First-principles data

With LDA, we obtain for β-mercuric sulfide (space group No. 216) a volume of 24.7 A^3/atom. In experiments on HgS (F-43m), the volume is 25.05 Å³/atom (diffraction). With r2SCAN, we obtain for CGe2Si5 (space group No. 156) a volume of 18.5 A^3/atom. With r2SCAN, we obtain for the Mo-Rh-Pt compound Mo4Rh3Pt (space group No. 35) a volume of 14.6 A^3/atom. With r2SCAN, we obtain for KAgSe (space group P63/mmc) a volume of 27.3 A^3/atom. Experimentally, KAgSe (P4/nmm) has a volume of 25.84 Å³/atom (diffraction). Calculations on ordered Ge0.8Si0.2 (space group No. 160) with PBEsol yield a volume of 22.2 A^3/atom. Calculations on the Ru-Pt compound Ru7Pt (space group No. 187) with PET-OMAD-S (machine-learned potential) yield a volume of 13.5 A^3/atom. Calculations on Co2HfSi2 (cobalt hafnium silicide) (space group No. 139) (biaxial ε∥ = -3%, (100) plane) with BLYP yield a volume of 13.4 A^3/atom. Calculations on CsScS2 (space group P63/mmc) with vdW-DF3-opt2 yield a volume of 25.2 A^3/atom.